Computed values

titanium vanadium germanide (TiVGe) (P-62m, No. 189) by SevenNet-0 (machine-learned potential) => lowest zone-center optical phonon frequency (negative if imaginary) 105.9 1/cm
Sr2PdSe (R-3m) by PBEsol => V/N 29 Å³/atom
ZnHfN2 (I-42d) by WC (remark: doubtful) => hole effective mass (harmonic mean over directions) 1.367 m_0
YAt3 (Cmcm) by HSE06+D3(BJ) => electron band mass 0.51 m_0
indium aluminum nitride (InAl6N7) (R3m, No. 160) by optB88-vdW (remark: doubtful: it includes the strain energy of another functional's geometry) => heat of formation -1.4 eV per atom
indium gallium nitride (In2GaN3) (P-3m1, No. 164), at 10 GPa by r2SCAN => lowest zone-center optical phonon frequency (negative if imaginary) 121.3 1/cm, mean κ_lat (T = 300 K) 9.881 W/(m·K), basal-plane (⊥ c) lattice thermal conductivity at T = 300 K 9.299 W/(m·K), κ_L,c(300 K) 11.04 W/(m·K), lattice thermal conductivity (κ_xx + κ_yy + κ_zz)/3 at 300 K with one isotope per element 9.908 W/(m·K)
Ta-Nb-W-Mo compound TaNb2W2Mo (Amm2, No. 38) by PBEsol => heat of formation -0.1 eV per atom
CaC2-type barium dioxide, +0.75% strain applied along the [110] axis by PBEsol+D3(BJ) => ΔE vs. the undeformed cell 0.353 meV/atom, tension-positive uniaxial stress 1.123 GPa
strontium calcium tantalum oxide (Sr3CaTa2O9) (P-3m1, No. 164) by MACE-MPA-0+D3(BJ) (machine-learned potential) => heat of formation -3.2 eV per atom
ordered Mg0.25Cd0.75Se0.25S0.25Te0.5 (Pm, No. 6) by PBEsol => V/N 30 Å³/atom
hafnium ruthenium germanide (HfRu2Ge) (P4/mmm, No. 123) by PET-OMAD-S (machine-learned potential) => G_VRH 110.2 GPa, VRH-averaged elastic modulus E 283.0 GPa, second-order elastic constant C11 347.8 GPa, second-order elastic constant C12 158.0 GPa, second-order elastic constant C13 144.7 GPa, second-order elastic constant C33 370.6 GPa
ordered IrPTe0.75S0.25 (R3, No. 146), under biaxial strain of -3% in the (0001) plane by HSE06 => lowest zone-center optical phonon frequency (negative if imaginary) 121.6 1/cm
CsRb3Te4 (Pm) by DD-r2SCANH => calculated VBM–CBM gap 2.2 eV
Ba-Cu-Zn compound BaCuZn3 (I4mm, No. 107) by PBEsol => c-axis resistivity–mean free path product 15.61 10⁻¹⁶ Ω m²
zinc-blende Si0.5Ge0.5, at 4.5 GPa by PBEsol => isotropic Poisson ratio (VRH) 0.253, polycrystalline longitudinal sound velocity 6.593 km/s, transverse acoustic velocity v_T in polycrystalline form 3.792 km/s, θ_D^el 460.3 K
Ba2Al3Ag (R-3m) by SevenNet-l3i5 (machine-learned potential) => heat of formation -0.2 eV per atom
La-Cu-Ni compound LaCu2Ni3 (P6/mmm, No. 191) by HSEsol => calculated VBM–CBM gap 0.0 eV; vs measured: band gap = 0 eV (Haucke compound, a metal, no gap)
Sb2Se3 (P21/m) by HSE06 => length of lattice vector a 6.919 angstrom, unit-cell edge length b 4.007 angstrom, theoretical density 5.330 g/cm³, mean nearest-neighbour distance 2.675 angstrom, interaxial angle β in the conventional cell 97.17 deg; vs measured: Sb2Se3 (Pnma): density = 5.81 g/cm³ (300 K)
cesium sodium tantalum oxide (Cs2NaTa3O9) (P-3m1, No. 164) by PBEsol => mean electronic dielectric constant ε_∞ 5.988, static refractive index n(0) averaged over directions 2.447, birefringence (n_e − n_o) -0.006
Ni-Au-Al compound Ni2AuAl (P4/mmm, No. 123), constrained to the Ni2AuGa lattice by r2SCAN (remark: without LO-TO splitting) => highest optical phonon frequency at Γ 269 1/cm
rutile ruthenia, under biaxial strain of +1% in the (110) plane by MACE-MPA-0 (machine-learned potential) => V/N 11 Å³/atom; vs measured: unstrained RuO2 (P42/mnm): volume = 10.46 Å³/atom (diffraction)
sodium tetrathioantimonate (P-43m, No. 215) by HSE06 => calculated VBM–CBM gap 2.7 eV
Sc-Zr compound Sc3Zr (I4/mmm, No. 139) by BEEF-vdW => V/N 24 Å³/atom
potassium copper iodide (K2CuI) (Cmcm, No. 63) by LDA => V/N 35 Å³/atom